First-principles data

1. Cs2TeBr4I2 (space group I4/mmm, no. 139): HSE06 bulk modulus 8 GPa
2. CsLiMgO2 (space group C2/m, no. 12): r²SCAN volume 15.3 Å³/atom
3. wurtzite beryllium oxide, +1% axial strain in the [1-100] direction: r²SCAN computed smallest valence-to-conduction band gap at the same k-point 8.464 eV; vs measured: unstrained BeO (wurtzite, P63mc): band gap 10.6 eV
4. In2YSi2 (space group I4/mmm): PET-MAD-S 1.6 (machine-learned potential) (remark: without LO-TO splitting) highest phonon wavenumber at q = 0 (without LO–TO splitting) 426 cm⁻¹
5. V2Sn (space group I4/mmm, no. 139), at 6 GPa: r2SCAN+SOC electronic DOS in a window of about ±0.2 eV centered on the Fermi energy 0.624 states/eV per atom, average Fermi velocity 3.386 10⁵ m/s
6. ordered GaTe0.75Se0.25 (space group P3m1, no. 156), at 6 GPa: PET-OMat-S+D3(BJ) (machine-learned potential) volume 24.9 Å³/atom
7. Cu3AgCl4 (space group I-42m, no. 121): r2SCAN+D4 computed electronic band gap 0.79 eV
8. LaRhC2 (space group Amm2, no. 38): r²SCAN volume 15.1 Å³/atom
9. cubic Laves phase TiCr2, +1% axial strain in the [111] direction: AM05 electronic DOS in a window of about ±0.2 eV centered on the Fermi energy 0.545 states/eV per atom
10. PtCd5 (space group P-62m, no. 189): MS2 electronic DOS in a window of about ±0.2 eV centered on the Fermi energy 0.290 states/eV per atom
11. Ag2GaSn (space group P4/mmm, no. 123): HSE06 (remark: doubtful: it includes the strain energy of another functional's geometry) ΔHf 0.07 eV atom⁻¹
12. selenium (Se) (space group Cmme, no. 67): rVV10 (remark: doubtful: it relaxed to a cell whose proportions differ from the given one's by over 8%; without LO-TO splitting) highest phonon wavenumber at q = 0 (without LO–TO splitting) 358 cm⁻¹; vs measured: Se (trigonal, P3121): highest zone-centre phonon 29.5 meV (A1 mode, Raman)
13. rhombohedral LaCuO3, (10-10) biaxial strain, ε = -1.5%: HSE06 strain energy -27.84 meV/atom, avg. in-plane stress (+ = tension) -6.324 GPa
14. InTe (space group Fm-3m), +1.2% biaxial strain in the (111) plane: GGA-PBEsol (remark: without LO-TO splitting) highest phonon wavenumber at q = 0 (without LO–TO splitting) 87 cm⁻¹
15. ZnCd4S2Se3 (space group Imm2): TASK mh* (harmonic average over directions) 0.397 mₑ
16. ZrTiCu4In2 (space group P4/mmm): HSEsol volume 15.3 Å³/atom
17. BiP3S2Te4 (space group R3m, no. 160): rVV10 ΔHf 0.06 eV atom⁻¹
18. Ga5N3As2 (space group R3m, no. 160): r²SCAN (remark: without LO-TO splitting) highest phonon wavenumber at q = 0 (without LO–TO splitting) 644 cm⁻¹
19. Mo2SnS2Se4 (space group P3m1, no. 156): r2SCAN+rVV10 (remark: without LO-TO splitting) highest phonon wavenumber at q = 0 (without LO–TO splitting) 388 cm⁻¹
20. Nb3CN2 (space group Cm, no. 8): GGA-PBEsol electronic DOS in a window of about ±0.2 eV centered on the Fermi energy 0.434 states/eV per atom, G_VRH 193.0 GPa, VRH-averaged elastic modulus E 482.0 GPa, direction-averaged Drude plasma frequency 3.764 eV, (ρλ)_avg over directions 13.54 10⁻¹⁶ Ω m², Poisson's ratio from the Hill-averaged bulk and shear moduli 0.249
21. NiAu4In (space group P4/mmm, no. 123), lattice parameters set to NiAu4Ag values: r²SCAN softest optical mode frequency at q = 0 (negative if unstable) 37.07 cm⁻¹
22. ordered Si0.5Ge0.375Sn0.125 (space group Cm, no. 8), (001) biaxial strain, ε = -2%: r²SCAN computed electronic band gap 0.00 eV
23. L12 ZnPt3 (space group Pm-3m, no. 221): r2SCAN+rVV10 (remark: doubtful) electronic DOS in a window of about ±0.2 eV centered on the Fermi energy 0.886 states/eV per atom, average Fermi velocity 4.194 10⁵ m/s
24. Cu4MnSe4 (space group I-42m, no. 121), at 4 GPa: GGA-PBEsol magnetization M 0.33 Bohr magnetons per atom
25. Ta3Rh (space group Pm-3n, no. 223): HSE06 volume 16.9 Å³/atom
26. Zn3CdSe4 (space group P-43m): SCAN+rVV10 (remark: doubtful: it includes the strain energy of another functional's geometry) enthalpy of mixing ΔH_mix from the F-43m end members ZnSe and CdSe 14.11 meV/atom
27. TaNiP (space group P-6m2): HSE06 computed electronic band gap 0.00 eV
28. gallium antimonate (GaSbO4) (space group F-43m, no. 216): optB86b-vdW (remark: doubtful) mh* (harmonic average over directions) 2.573 mₑ
29. BaAg2SnS4 (space group I222, no. 23), -3.6% axial strain in the [010] direction: GGA-PBEsol softest optical mode frequency at q = 0 (negative if unstable) 44.36 cm⁻¹
30. MoPt4 (space group I4/m, no. 87), (001) biaxial strain, ε = +0.5%: r²SCAN (remark: without LO-TO splitting) highest phonon wavenumber at q = 0 (without LO–TO splitting) 169 cm⁻¹
31. La2TiNbGe2 (space group P-4m2), +2% biaxial strain in the (001) plane: TM (remark: doubtful: the cell isn't fully relaxed) electronic DOS in a window of about ±0.2 eV centered on the Fermi energy 1.083 states/eV per atom, strain energy 7.320 meV/atom, avg. in-plane stress (+ = tension) 2.137 GPa
32. Ni2TaPO7 (space group Cm, no. 8): GGA-PBEsol (remark: not the ground state; doubtful) electron effective mass 2.01 mₑ